Cu₂GeTeS₂ (Cc)
functional: r²SCAN
bulk elastic modulus: 71 GPa

Mg8Hg7GeSi16As32 (I-4)
functional: r²SCANh
computed band gap: 0.58 eV

BaAu₂SnS₄ (C222₁), (011) surface
functional: r²SCAN+rVV10
VBM depth below vacuum: 5.79 eV

MgSb₄Te₇ (P3̄m1)
functional: HSE06
computed direct band gap: 0.58 eV
computed energy gap including spin-orbit interaction: 0.12 eV

NiZnSb₂ (P3̄m1)
functional: r²SCAN
formation energy per atom: -0.13 eV/atom

Sr₄Ti₃O₁₀ (I4/mmm), hydrogen interstitial
functional: r²SCAN
remark: may include the filling of a band
binding energy of a single interstitial H atom: -0.93 eV

Sm₃GaC (Pnma), (011) surface
functional: r²SCAN
surface energy: 1.09 J/m2

Fe₆ZnInN₂ (Fm3̄m)
functional: GGA-PBEsol
net magnetization: 0.96 μB per atom

CuCd₂GaTe₄ (I4̄2m)
functional: DD-RSH-CAM with spin-orbit coupling
computed band gap: 1.58 eV

Zn₁₆Ti₇GeO₃₂ (C2/m)
functional: r²SCANh
mean atomic volume: 10.7 Å3/atom

Sc₂SiTe (R3̄m), (101̄7) surface
functional: r²SCAN
E_vac − E_F: 4.54 eV

Ag(SO₂)(AsF₆) (P2₁/c)
functional: r²SCAN
shear modulus: 5 GPa
Young's modulus of elasticity: 14 GPa

Tl7CuS8O24F8 (Cm)
functional: HSE06
formation energy per atom: -1.48 eV/atom

InGaGeS (I2₁2₁2₁)
functional: r²SCAN
net magnetization: 0.00 μB per atom

ZrSb (Cmcm)
functional: r²SCAN
bulk elastic modulus: 96 GPa

FeSb₃O₇ (C222₁)
functional: r²SCAN+rVV10
formation energy per atom: -1.35 eV/atom

tantalum disilicide (TaSi₂) (I4/mmm)
functional: r²SCAN
computed band gap: 0.00 eV
observed: TaSi2 (P6422): band gap 0 eV (a metal, no gap)

Y₂RuIn (Fm3̄m)
functional: r²SCAN
net magnetization: 0.00 μB per atom

Zn8Ti7SiN16 (P1)
functional: GGA-PBEsol
bulk elastic modulus: 174 GPa

Zr₃Si₂ (P4/mbm), (100) surface
functional: r²SCAN
E_vac − E_F: 3.63 eV

arsenopyrite-type RuSbS, light: sun, lifetime: 1, gap: G0W0, bands: semilocal
functional: G0W0@r²SCAN, with r²SCAN's spin-orbit correction
computed absorber band gap in the cell: 1.34 eV

TlTa₂S₄ (P6̄m2)
functional: r²SCAN+rVV10
mean atomic volume: 22.1 Å3/atom

La₂IrSi₃ (P6/mmm), P in dilute solid solution
functional: r²SCAN
enthalpy of solution of P: -1.72 eV
heat of solution of phosphorus at its solubility limit: 1.06 eV
ΔV per P atom: -3.1 Å3
change in heat of solution ΔH_sol on going from the elemental reference to saturation: 2.78 eV

Gd(SeO3)Cl (Pnma)
functional: r²SCAN
remark: the magnetic order is undecided
highest magnetic moment on any atom: 6.85 μ_B
magnetization: 0.00 T
energy gain of the FM state over the most stable alternative spin configuration: 0.0 meV per magnetic atom